Cs2HgBr4 (Pnma): theory against experiment

Volume. Calculations give 41.78 Å³/atom with DFT (r2SCAN) and 39.2 Å³/atom with r²SCAN+rVV10. Measurements give 40.61 Å³/atom (295 K, diffraction) and 40.19 Å³/atom (diffraction).